Computed values

rev-vdW-DF2 gives TaMoTe4 [P-6m2, #187] (+2.4% (0001) biaxial strain) a volume of 26.9 Å³/atom.

GGA-PBE predicts that a sheet of BN (+2.4% uniaxial strain along a shortest lattice vector, other dimensions held) has a mean distance to the nearest neighbour of 1.456 Å, a height between the outermost atoms of 0.000 Å, a shortest distance from B to its first shell of neighbours of 1.456 Å and a longest distance from B to its first shell of neighbours of 1.473 Å.

GGA-PBE gives W3MoGeSi7 [I4mm] a density of states within about 0.4 eV of the Fermi level of 0.156 states/eV per atom.

PET-OMAD-S (machine-learned potential) predicts that Sc2Ni2Sn [P4/mbm, #127] has a volume of 16.4 Å³/atom. Experiment gives Sc2Ni2Sn (P4/mbm) a volume of 17.00 Å³/atom (diffraction).